| Compound | Space group | Case | Method | Remark | Calculated E_gap [eV] | measured |
|---|---|---|---|---|---|---|
| K3Ho(PO4)2 | P21/m | - | DFT (r2SCAN) | 4f levels left out | 6.00 | - |
| Ag2ZnSiO4 | Pc | - | DD-r²SCANH with spin-orbit coupling | - | 3.19 | - |
| orthorhombic BeSiN2 | - | - | DD-r²SCANH | - | 7.54 | - |
| NdAsO4 | P21/c | start: r²SCAN | GW (G0W0 from r²SCAN) | 4f levels left out | 7.14 | - |
| Ruddlesden-Popper Ba2PbO4 | I4/mmm | - | hybrid DFT (HSE06) | - | 2.43 | optical gap 1.45 eV (from a Tauc plot, at an unstated temperature, by diffuse reflectance, on a powder) |
| TiO2-II | - | - | DD-r²SCANH | - | 4.35 | TiO2 (Pbcn): band gap 3.18 eV (powder, nanostructure, valence-loss EELS and UV-VIS diffuse reflectance) |
| Ag2Ga2Al7BS16 | C2 | - | hybrid DFT (HSE06) | - | 2.76 | - |
| Cu16Zn7TiSn8Se24S8 | P1 | - | hybrid DFT (HSE06) | - | 0.44 | - |
| La2MgAl7 | P-4m2 | - | DFT (r2SCAN) | - | 0.00 | - |
| CoGa3(NO2)4(NO3)16 | C2 | - | r²SCAN+rVV10 | - | 1.60 | - |
| MnCo3 | Pm-3m | - | DFT (r2SCAN) | - | 0.00 | - |
| VCl3·6H2O | R-3c | - | hybrid DFT (HSE06) | - | 3.69 | - |
| Ag2MgGeO4 | I-4 | - | hybrid DFT (HSE06) | - | 1.99 | - |
| Ca7BeGe16O40 | Cm | - | r²SCANh | - | 4.48 | - |
| CaLaCoNbO6 | Pc | - | r²SCAN+U | - | 3.04 | - |
| Sr2Pb | Pnma | - | hybrid DFT (HSE06) | - | 0.26 | - |
| La3Ga5SnO14 | P321 | - | hybrid DFT (HSE06) | - | 5.20 | band gap 4.6 eV (UV-vis absorption edge) |
| chalcopyrite CdSnSb2 | - | - | hybrid DFT (HSE06) | - | 0.20 | - |
| NiGeAs | Pmn21 | - | DFT (r2SCAN) | - | 0.00 | - |
| Y3Si6N11 | P4bm | - | DFT (r2SCAN) | - | 3.50 | - |
| AgZn2AlTe4 | I-42m | - | DD-r²SCANH with spin-orbit coupling | - | 2.10 | - |
| iseite (Mn2Mo3O8) | - | - | DFT (r2SCAN) | - | 1.10 | - |
| In2SnSe4 | C2/m | - | HSE06 with spin-orbit coupling | - | 0.12 | - |
| Ac3Pt8In | R3m | - | DFT (r2SCAN) | - | 0.00 | - |
| Li32Ta31MoO64 | Cm | - | hybrid DFT (HSE06) | - | 2.00 | - |
| Ga2SnBr6 | R3 | - | hybrid DFT (HSE06) | - | 3.18 | - |
| chalcopyrite CuInS2 | - | - | hybrid DFT (HSE06) | - | 1.20 | band gap 1.5 eV (optical absorption and thermoreflectance) |
| Sr2MgH6 | P-3m1 | - | hybrid DFT (HSE06) | - | 3.72 | - |
| CrGe7As8Te20 | P1 | - | hybrid DFT (HSE06) | - | 0.50 | - |
| Zn3BeSe4 | P-43m | - | HSE06 with spin-orbit coupling | - | 2.91 | - |
| Na2Zn3SnAs4 | Cm | - | DFT (r2SCAN) | - | 0.00 | - |
| Pb2SnO4 | P42/mbc | - | hybrid DFT (HSE06) | - | 3.23 | - |